Within DFT (PBE), the (001) facet of TiSe in Pnma (thickness t = 15.7 Å) is found to have a work function of 3.91 eV. Within DFT (PBEsol), behierite (BTaO4) is found to have a volume of 8.9 Å³/atom. In experiments on it, the volume is 8.82 Å³/atom (diffraction). Within SevenNet-l3i5+D3(BJ) (machine-learned potential), a 2D sheet of ordered W0.5Mo0.5Se2 in Cc (layer count 1) is found to have a cleavage energy of 0.56 J/m2. Within PW91, a Ru substitutional on Ni in Co3NiSi8 in Pm-3m (1 of 4 replaced) (remark: doubtful: it includes the strain energy of another functional's geometry) is found to have a substitution energy of 0.68 eV. The (11-20) facet of CoAg in P-6m2 (thickness t = 5.3 Å) was studied in DFT (PBEsol), where its work function equals 4.40 eV. Within PBE+D3, the (11-20) surface of BaGeF6 in R-3m (3.7 Å film) is found to have a calculated band gap of 5.69 eV. The (010) facet of Ta2NbN3 in Amm2 (thickness t = 7.3 Å) was studied in r2SCAN meta-GGA, where its work function equals 4.42 eV. LaScTe3 in P3m1 was studied in HSE06 hybrid DFT, where its calculated band gap equals 1.67 eV. Within r2SCAN meta-GGA, the (110) facet of zinc-blende GaBi (thickness t = 13.4 Å) is found to have an electron affinity of 4.09 eV. Within DFT-LDA, a neutral vacant N site (site 1 of 2) in AuAlC2N4 in C2/m (24-atom simulation cell) is found to have a calculated widest gap near the Fermi level of 1.754 eV and a calculated gap between filled and empty levels of 0.000 eV. The (10-11) facet of TiO2 in P6222 (thickness t = 7.8 Å) was studied in SevenNet-0 (machine-learned potential), where its surface energy equals 0.31 J/m2. As measured, TiO2 (rutile, P42/mnm) has a mean surface energy of 2.2 J/m² (surface enthalpy). The (11-20) facet of InAlAsSb in R3m (thickness t = 6.6 Å) was studied in SCAN, where its electron affinity equals 4.65 eV. WMoS2O2 in Cmmm was studied in revPBE (remark: doubtful: it includes the strain energy of another functional's geometry), where its energy of mixing from WMoO4 and WMoS4 in the Cmmm structure equals 136.8 meV/atom. The (110) facet of gamma-CuTi-type ZrAg (thickness t = 7.3 Å) was studied in r2SCAN meta-GGA, where its calculated band gap equals 0.00 eV. The (11-20) facet of ordered AlAs0.5Sb0.5 in R3m (thickness t = 8.5 Å) was studied in HSE06 hybrid DFT, where its electron affinity equals 3.94 eV. Within PBE+D3(BJ), a 2D sheet of AlB3N2P2 in Cm (thickness of 2 layers) (remark: doubtful) is found to have an electron affinity of 3.76 eV. Within DFT (PBEsol), the (010) surface of Mo3WSi8 in Immm (3.9 Å film) is found to have a surface energy of 2.61 J/m2. Within DFT (PBEsol), the (110) facet of Fe5PtNi4 in P4/mmm (thickness t = 3.6 Å) is found to have a surface energy of 2.59 J/m2. ordered PtS0.5Se1.5 in P-3m1 was studied in PBE+D3(BJ), where its density of states within about 0.4 eV of the Fermi level equals 0.243 states/eV per atom. Within DFT (PBE), Si-I is found to have a longitudinal speed of sound in a polycrystal of 8.683 km/s, a transverse speed of sound in a polycrystal of 5.228 km/s and an elastic Debye temperature of 629.4 K. In the lab, Si (Fd-3m) shows a longitudinal speed of sound of 9.04 km/s, a transverse speed of sound of 5.5 km/s and a Debye temperature of 645 K (cubic, single crystal). Within PW91, a 2D sheet of InTe in P63/mmc (layer count 1) is found to have an electron affinity of 3.90 eV. Within SevenNet-l3i5 (machine-learned potential), Zr4CuHg in P4/mmm is found to have an elastic constant C44 of 43.07 GPa. Within r2SCAN meta-GGA, K in Im-3m is found to have a density of 0.850 g/cm³. When K (Im-3m) is measured, the density is 0.86 g/cm³ (bcc). Within PBE+D3(BJ), a 2D sheet of TaWS4 in C2/m (thickness of 2 layers) is found to have a mean distance to the nearest neighbour of 2.424 Å, a height between the outermost atoms of 9.154 Å and a mean spacing of the layers of 5.993 Å.